Calculated properties

Zn3Bi4Sb2 (P-1); r2SCAN+rVV10; ΔH_f: 0.12 eV/atom
Sc₃P₂ (Pnma); r2SCAN+rVV10; degree of elongation of the equilibrium particle shape: 1.16; flatness of the Wulff polyhedron: 1.02; area fraction of the dominant facet family in the Wulff shape: 20 %; mean surface energy of the equilibrium morphology: 1.50 J/m2; formation energy at a particle size of 5 nm: -1.220 eV/atom; ECS sphericity: 0.95
Rb2TeSe4 (C2/m); r2SCAN+rVV10; incompressibility: 21 GPa
Ga₂CdSe₂ (R3̄m); G0W0@r2SCAN; calculated E_g^QP (G₀W₀): 1.00 eV
Y2AlTe (R-3m); DFT-r2SCAN; incompressibility: 58 GPa
GaZr₂ (I4/mcm); DFT-r2SCAN; ΔH_f: -0.53 eV/atom [experimental value: formation enthalpy = -160 kJ/mol, or -0.553 eV per atom (give or take 0.022, by direct synthesis calorimetry)]
Ta2NbTe6 (C2/m), (20-1) surface; vdW-DF3-opt2; E_surf: 0.24 J/m2
MgBa₂O₃ (C2/c); DFT-r2SCAN; calculated E_g: 4.11 eV
Zn8Ge7SiTe8O48 (P312); r2SCANh; calculated E_g: 3.89 eV
Ba₈Sr₇RuO₃₂ (P1); DFT-r2SCAN (remark: the magnetic order is undecided); max. atomic moment: 0.89 Bohr magnetons; magnetization: 0.03 T; energy gain of the FM state over the most stable alternative spin configuration: 0.0 meV per magnetic atom
Al₆Fe (Cmcm); DFT-r2SCAN; incompressibility: 119 GPa
Sn₂AgNi(011̄2) slab (P3̄m1), NM calculation; r2SCAN+rVV10; WF: 4.53 eV
corundum (aluminum oxide), NM calculation; DFT-r2SCAN; density ρ: 3.99 g/cm³; cohesive energy: 6.45 eV/atom [experimental value: Al2O3 (corundum, R-3c): density = 3.98 g/cm³; Al2O3 (hexagonal, R-3c): cohesive energy = 6.342 eV per atom (0 K)]
cadmium pyrovanadate (Cd₂V₂O₇) (C2/m); DFT-HSE06; calculated smallest direct band-gap energy E_g,dir: 4.20 eV; calculated electronic band gap E_g with SOC included: 3.95 eV
NiZn3 (I4/mmm); DFT-r2SCAN; density ρ: 8.40 g/cm³; energy relative to competing phases: 29 meV per atom; cohesive energy: 2.42 eV/atom; DOS(E_F): 0.26 per eV per atom
Ti₄SiN₂(131) slab (Cmcm); DFT-r2SCAN; E_surf: 2.02 J/m2